How well do first-principles methods describe C10H7ClN2O2 (P21)?

### Volume
| source | value | notes |
|---|---|---|
| expt. | 10.80 Å³/atom | 296 K, diffraction |
| r2SCAN+rVV10 | 10.06 Å³/atom | calculated |